{"compound": "YScIn₂N₄", "space_group": "#119", "method": "PBEsol on HSE06 bands+SOC", "electron mobility at 300 K (mean over directions) [cm²/(V s)]": 585.4, "electron mobility at 300 K (in the basal plane) [cm²/(V s)]": 462.7, "electron mobility at 300 K (along c) [cm²/(V s)]": 830.9, "electron mobility at 300 K (in the strained plane, on average) [cm²/(V s)]": 462.7, "electron mobility at 300 K (normal to the strained plane) [cm²/(V s)]": 830.9, "hole mobility at 300 K (along c) [cm²/(V s)]": 14.75}
{"compound": "alpha-oxygen", "system": "under 1.5 GPa", "method": "r2SCAN+SOC", "net magnetic moment [μB/atom]": 1.00}
{"compound": "Zr6In3C2As", "space_group": "Cm", "method": "r²SCAN", "formation energy [eV/atom]": -0.76}
{"compound": "As₂OS₂", "space_group": "#129", "method": "r2SCAN+D3(BJ)", "lowest optical phonon at the zone centre (negative if imaginary) [cm⁻¹]": -262.0}
{"compound": "Mg₂Hg₂Se₃Te", "space_group": "#156", "method": "r2SCAN+D4", "calculated smallest direct gap [eV]": 0.409}
{"compound": "MnS₂ (manganese disulfide)", "space_group": "#164", "method": "r2SCAN+rVV10", "lowest optical phonon at the zone centre (negative if imaginary) [cm⁻¹]": 264.9}
{"compound": "Hf₂SiO", "space_group": "#194", "system": "(0001) biaxial strain, ε∥ = +1.5%, ε⊥ = 0", "method": "r2SCAN+SOC", "density of states within about 0.2 eV of the Fermi level [states/eV per atom]": 0.290, "energy relative to the unstrained cell [meV/atom]": 7.425, "mean in-plane stress, positive in tension [GPa]": 5.278}
{"compound": "YGe₂TaO₈", "space_group": "#82", "method": "B3LYP", "calculated band gap [eV]": 5.38}
{"compound": "Ru2CuAl", "space_group": "P4/mmm", "method": "LDA", "formation energy [eV/atom]": -0.10}
{"compound": "Hf₂TaCN₂", "space_group": "#107", "method": "HSE12s+SOC", "calculated band gap [eV]": 0.00}
{"compound": "Cu₂Al₂S₃Te", "space_group": "#5", "system": "(100) in-plane biaxial strain of +2.25%", "method": "PET-MAD-S 1.6 (machine-learned potential)", "volume [Å³/atom]": 20.7}
{"compound": "B₂NP", "space_group": "#122", "system": "under 6 GPa", "method": "PET-MAD-S 1.6 (machine-learned potential)", "volume [Å³/atom]": 8.4}
{"compound": "CdIr₂Sn₂", "space_group": "#164", "method": "HISS", "bulk modulus [GPa]": 161}
{"compound": "YCuSi", "space_group": "Cmcm", "method": "r2SCAN+D3(BJ)", "volume [Å³/atom]": 18.3, "experiment": "YCuSi (P63/mmc): volume 18.49 Å³/atom (diffraction)"}
{"compound": "InGa₄AsBi₄", "space_group": "#160", "method": "PET-OMat-S (machine-learned potential)", "lowest optical phonon at the zone centre (negative if imaginary) [cm⁻¹]": 16.09}
{"compound": "Pd3Au", "space_group": "I4/mmm", "system": "at 8 GPa", "method": "PBEsol", "volume [Å³/atom]": 14.6}
{"compound": "BaMgAsBr", "space_group": "#129", "system": "(110) biaxial strain, ε∥ = +2%, ε⊥ = 0", "method": "r²SCAN", "calculated smallest direct gap [eV]": 1.791}
{"compound": "BaSrLa₂Au₄Sn₄", "space_group": "#12", "method": "PBEsol", "bulk modulus [GPa]": 56}
{"compound": "Ag₂ZnSiS₂Te₂", "space_group": "#5", "method": "PET-OMat-S (machine-learned potential)", "lowest optical phonon at the zone centre (negative if imaginary) [cm⁻¹]": 38.46}
{"compound": "Hf3S3Se2Te", "space_group": "P3m1", "system": "+0.75% biaxial strain in the (0001) plane", "method": "LDA", "volume [Å³/atom]": 22.8}
{"compound": "SrAu₂SiS₃Se", "space_group": "#1", "method": "r²SCAN", "transverse speed of sound in a polycrystal [km/s]": 1.199, "elastic Debye temperature [K]": 137.8}
{"compound": "Si₂Sb₂Te₅Se", "space_group": "#1", "method": "rVV10", "volume [Å³/atom]": 32.3}
{"compound": "Zr₂TiSn", "space_group": "#123", "method": "HSE06", "remark": "doubtful: it includes the strain energy of another functional's geometry", "formation energy [eV/atom]": -0.33}
{"compound": "wurtzite magnesium selenide", "space_group": "#186", "system": "under uniaxial strain of +0.75% in the [1-100] direction", "method": "PBEsol", "remark": "without LO-TO splitting", "highest zone-center phonon frequency [cm-1]": 286}
{"compound": "K2CdGeSe4", "space_group": "I-42m", "method": "PBEsol", "static dielectric constant": 9.8}
{"compound": "H₃SBr", "space_group": "#160", "system": "under uniaxial strain of +3% in the [1-100] direction", "method": "r2SCAN+D3(BJ)", "lowest optical phonon at the zone centre (negative if imaginary) [cm⁻¹]": 101.4}
{"compound": "Hg₅S₂Te₃", "space_group": "#44", "system": "in the Cd₅S₂Te₃ lattice", "method": "N12", "calculated band gap [eV]": 0.00}
{"compound": "SnSi5", "space_group": "Imm2", "method": "PBEsol", "shear modulus (Hill average) [GPa]": 52.12, "Young's modulus (Hill average) [GPa]": 129.0, "Poisson's ratio (Hill average)": 0.238, "Vickers hardness (empirical estimate) [GPa]": 7.869, "longitudinal speed of sound in a polycrystal [km/s]": 6.820}
{"compound": "La2AgIn3", "space_group": "P3m1", "method": "r²SCAN", "density of states within about 0.2 eV of the Fermi level [states/eV per atom]": 0.165}
{"compound": "Ti₂ZnAl", "space_group": "#139", "method": "PBEsol", "lowest optical phonon at the zone centre (negative if imaginary) [cm⁻¹]": 187.8, "resistivity from phonons at 300 K (in the basal plane) [μΩ cm]": 17.82, "resistivity from phonons at 300 K (along c) [μΩ cm]": 43.56, "electron-phonon coupling constant λ": 0.390, "electrons' mean free path at 300 K [nm]": 4.852}
{"compound": "CsBrF2", "space_group": "R-3m", "method": "PBEsol", "remark": "doubtful", "hole mass (harmonic mean over directions) [m_e]": 3.289}
{"compound": "Zn2HgO3", "space_group": "R-3m", "method": "LDA", "mean electron effective mass [m_e]": 0.21}